{"compound": "SnNb2S6", "space_group": "P-3m1", "method": "GGA-PBE", "remark": "doubtful: it includes the strain energy of another functional's geometry", "ΔH_f [eV atom⁻¹]": -0.75}
{"compound": "low-temperature Ni3Sn2", "method": "GGA-PBEsol", "V/N [Å³ per atom]": 14.7}
{"compound": "β-Si3N4", "space_group": "P6_3/m, #176", "method": "GFN1-xTB (tight binding)", "electron effective mass [m0]": 1.25, "experiment": "Si3N4 (amorphous): electron mass = 0.5 m_e (film, approximate value)"}
{"compound": "rock salt SnTe", "space_group": "Fm-3m, #225", "method": "optB88-vdW", "remark": "doubtful: the gap is so narrow that the bands may be crossed or inverted", "theoretical band gap [eV]": 0.13, "experiment": "band gap = 0.18 eV"}
{"compound": "Mn6RuPd", "space_group": "P-6m2, #187", "system": "+1.5% biaxial strain in the (0001) plane, other dimensions held", "method": "GGA-PBEsol", "density of states N(E) averaged over approximately E_F ± 0.2 eV [states/eV per atom]": 1.119, "energy difference ΔE with respect to the unstrained lattice [meV per atom]": 9.941, "mean in-plane stress σ_∥ (positive = tensile) [GPa]": 8.823}
{"compound": "CdHgSe2", "space_group": "P-4m2, #115", "system": "+1% biaxial strain in the (001) plane", "method": "WC", "V/N [Å³ per atom]": 29.4}
{"compound": "rock salt NaH", "system": "-1.5% biaxial strain in the (001) plane", "method": "HSE06@PBE", "theoretical minimum vertical band gap [eV]": 5.861}
{"compound": "WSSe", "space_group": "R3m, #160", "method": "r2SCAN+D3(BJ)", "V/N [Å³ per atom]": 19.2}
{"compound": "Ta3Ru2", "space_group": "P4/mmm, #123", "system": "+0.5% biaxial strain in the (100) plane", "method": "GGA-PBEsol", "V/N [Å³ per atom]": 15.9}
{"compound": "SrTiO3", "space_group": "Amm2, #38", "method": "TPSS", "remark": "doubtful: it includes the strain energy of another functional's geometry", "total energy with respect to the R3m structure [meV per atom]": 0.24}
{"compound": "Si-I", "method": "rev-vdW-DF2", "modulus of rigidity (Hill average) [GPa]": 65.11, "Young's modulus (Voigt–Reuss–Hill average) [GPa]": 157.0, "stiffness matrix element C11 [GPa]": 155.5, "stiffness matrix element C12 [GPa]": 55.58, "stiffness matrix element C44 [GPa]": 77.74, "experiment": "shear modulus = 68.1 GPa (isotropic-solid value), Young's modulus = 160 GPa (roughly), C11 = 166 GPa (diamond, ultrasonic wave propagation), C12 = 63.9 GPa (diamond, 300 K), C44 = 79.6 GPa (diamond, single crystal, pure)"}
{"compound": "ScIn2AlO6", "space_group": "R3, #146", "system": "at 5 GPa", "method": "PET-OMat-S (machine-learned potential)", "V/N [Å³ per atom]": 11.4}
{"compound": "PtIr2NiSi4", "space_group": "Pm, #6", "method": "GGA-PBE", "Ir-site bond length averaged over the 10 nearest neighbours [Å]": 2.625}
{"compound": "B2 MgRh", "method": "r²SCAN", "remark": "doubtful", "density of states N(E) averaged over approximately E_F ± 0.2 eV [states/eV per atom]": 0.502}
{"compound": "K2Li3GaO4", "space_group": "P2_1/c, #14", "system": "-1.6% biaxial strain in the (001) plane", "method": "GGA-PBE", "a-axis length [Å]": 5.503, "length of lattice vector b [Å]": 8.766, "lattice parameter c [Å]": 11.11, "volumetric mass density [g cm⁻³]": 3.083, "average nearest-neighbor distance [Å]": 2.070, "minimum first-shell coordination distance d_min of K [Å]": 2.722}
{"compound": "HfSiO4", "space_group": "R-3m", "system": "-1.5% biaxial strain in the (0001) plane", "method": "r²SCAN", "remark": "doubtful", "m_h* (harmonic average over directions) [m0]": 1.971}
{"compound": "GaVS4", "space_group": "Cmcm, #63", "system": "-0.8% biaxial strain in the (001) plane", "method": "GGA-PBEsol", "V/N [Å³ per atom]": 20.0}
{"compound": "half-Heusler TiPtSn", "space_group": "F-43m", "method": "r²SCAN", "m_h* (harmonic average over directions) [m0]": 0.697}
{"compound": "Li2HfWO6", "space_group": "R3, #146", "method": "SevenNet-0 (machine-learned potential)", "compression modulus [GPa]": 120}
{"compound": "sinoite (Si2N2O)", "system": "+2% uniaxial strain along [001]", "method": "GGA-PBEsol", "energy difference ΔE with respect to the unstrained lattice [meV per atom]": 4.308, "uniaxial stress (+ tensile, − compressive) [GPa]": 5.986}
{"compound": "RuPtInSb", "space_group": "Cm, #8", "system": "+1.2% biaxial strain in the (001) plane", "method": "r²SCAN", "a-axis length [Å]": 13.11, "length of lattice vector b [Å]": 4.330, "lattice parameter c [Å]": 5.550, "volumetric mass density [g cm⁻³]": 11.28, "average nearest-neighbor distance [Å]": 2.697, "minimum first-shell coordination distance d_min of In [Å]": 2.689}
{"compound": "Li3SrInTe4", "space_group": "P-43m, #215", "method": "PBE0", "theoretical band gap [eV]": 2.46}
{"compound": "tetragonal perovskite BaTiO3", "method": "PBEsol0", "theoretical minimum vertical band gap [eV]": 4.329, "experiment": "smallest direct gap = 3.13 eV (tetragonal, single crystal, 298 K, from k^2 extrapolation, optical absorption edge)"}
{"compound": "Mn2SSe", "space_group": "R-3m, #166", "method": "BLYP", "net spin moment [Bohr magnetons per atom]": 0.00}